Simulation summary

Formula	Symmetry	Case	Method	Remark	Result	observed
ordered GeS0.5Se0.5	P4/mmm	-	PBE	-	lowest q = 0 optical phonon frequency ν_opt (minus sign if imaginary) -133.8 1/cm	-
InGa6N2Sb5	R3m	-	r2SCAN	-	D(E) averaged from about 0.4 eV below to about 0.4 eV above E_F 0.128 states/eV per atom	-
Cd8Se2Te3S3	Pm	-	r2SCAN	doubtful: it includes the strain energy of another functional's geometry	E_form -0.7 eV atom⁻¹	-
ZrPbS	P4/nmm	at 1 GPa	SevenNet-l3i5 (machine-learned potential)	-	volume per atom 21 Å3/atom	-
MnFeNi6	P4/mmm	-	PBEsol	-	D(E) averaged from about 0.2 eV below to about 0.2 eV above E_F 0.750 states/eV per atom; degree of spin polarisation around E_F -38.11 %; largest on-site spin moment 3.364 Bohr magnetons	-
TiSSe	-	2D sheet	PW91	-	EA 5.8 eV	-
Ba2SrTi3O9	P4mm	+1% biaxial strain in the (100) plane	rigid-ion Morse (force field)	doubtful	strain energy per atom 1.665 meV/atom; mean in-plane stress σ_∥ (positive = tensile) 2.094 GPa	-
ZnMn2Te4	Fd-3m	-0.75% biaxial strain in the (111) plane	PBE	-	calculated electronic band gap 0.0 eV	-
NbCo2Ti	P4/mmm	-	PET-OMat-S (machine-learned potential)	-	volume per atom 14 Å3/atom	-
IrSi2	Fm-3m	+2.4% uniaxial strain along [001]	rSCAN	-	D(E) averaged from about 0.2 eV below to about 0.2 eV above E_F 0.320 states/eV per atom; avg. Fermi velocity v_F 8.474 10⁵ m/s	-
MoVS4	P-3m1	-	optB86b-vdW	-	calculated electronic band gap 0.0 eV	-
V2CuAl	P3m1	-	r2SCAN	-	calculated electronic band gap 0.0 eV	-
NiS (nickel(II) sulfide)	Fm-3m	-	PBE	-	E_form -0.2 eV atom⁻¹	NiS (millerite, R3m): formation enthalpy -82 kJ/mol (298.15 K)
ScSnSe2I	I-4m2	+3% uniaxial strain along [001]	revPBE	-	calculated electronic band gap 0.8 eV	-
Mg7FeGe4O16	P-1	-	PBE+U	-	E_form -2.6 eV atom⁻¹	-
Pb2FeNbO6	P4/mmm	-1% biaxial strain in the (100) plane	PBE	-	length of lattice vector c 8.121 Å; density 8.502 g/cm^3; avg. NN distance r_NN 2.119 Å; shortest center-to-vertex distance in the Pb coordination polyhedron 2.657 Å; longest Pb bond length in the first coordination shell 3.039 Å; strain component in the direction normal to (100) 0.696 %	unstrained PbNb0.5Fe0.5O3 (alloy, rhombohedral perovskite, R3m): density 8.47 g/cm³ (ceramic, 298 K, X-ray density, X-ray diffraction)
SnSi5C6	P3m1	-	PBEsol	-	volume per atom 11 Å3/atom	-
Cr2PCl	R3m	-	SCAN	-	magnetization M 2.0 μB/atom	-
AgCo3	Pm-3m	-	PBE	-	volume per atom 13 Å3/atom	-
Ru2PtNi9	P4/mmm	-	WC	-	calculated electronic band gap 0.0 eV	-
Mg3SeTe2	Imm2	+1.5% biaxial strain in the (010) plane	CHGNet 0.3.0 (machine-learned potential)	-	volume per atom 32 Å3/atom	-
Ge2Ga2Te5	P-3m1	at 1 GPa	rVV10	-	volume change -2.594 %	-
bcc iron	Im-3m	-	rSCAN	-	D(E) averaged from about 0.2 eV below to about 0.2 eV above E_F 0.633 states/eV per atom; avg. Fermi velocity v_F 5.067 10⁵ m/s; degree of spin polarisation around E_F -64.72 %; largest on-site spin moment 2.796 Bohr magnetons	ordered moment 2.2 μB (bcc, for Fe, 0 K, neutron diffraction)
WTiMoS6	-	2D sheet, -1% uniaxial strain in its plane, at right angles to a shortest lattice vector	GFN1-xTB (tight binding)	-	strain energy per atom 0.530 meV/atom; σ_2D (uniaxial, tensile positive) -0.734 N/m	-
Fe3Co2Mn	P4/mmm	-1% biaxial strain in the (001) plane	PBE	-	strain component in the direction normal to (001) 1.170 %	-
Mg4ZnS2Te3	R3m	-	PBE	-	E_form -1.0 eV atom⁻¹	-
C54 TiSi2	Fddd	-2% biaxial strain in the (001) plane	LDA	doubtful	strain energy per atom 13.18 meV/atom	-
Sc2AlBiO6	R3	-	MACE-MPA-0 (machine-learned potential)	-	stiffness matrix element C44 60.15 GPa; polycrystalline Poisson's ratio ν (Hill average) 0.326; v_L (polycrystal) 6.430 km s⁻¹; transverse elastic wave velocity in the polycrystal 3.266 km s⁻¹; Debye temperature Θ_D from the average sound velocity 472.5 K	-
hcp palladium	P6_3/mmc	-	PBE	-	volume per atom 15 Å3/atom	Pd (Fm-3m): volume 14.75 Å³/atom (diffraction)
Ge6Sn2Se7Te	Pm	-1.5% biaxial strain in the (001) plane	r2SCAN	-	strain energy per atom 2.917 meV/atom; mean in-plane stress σ_∥ (positive = tensile) -1.149 GPa	-
ordered Hf0.5Zr0.5N	P4/nmm	+2.4% shear strain between [100] and [001]	PBEsol	-	D(E) averaged from about 0.2 eV below to about 0.2 eV above E_F 0.299 states/eV per atom; strain energy per atom 2.748 meV/atom; shear stress τ 3.061 GPa	-
anticotunnite sodium sulfide	-	-	PBE0	-	calculated lowest direct band-gap energy E_dir 3.836 eV	-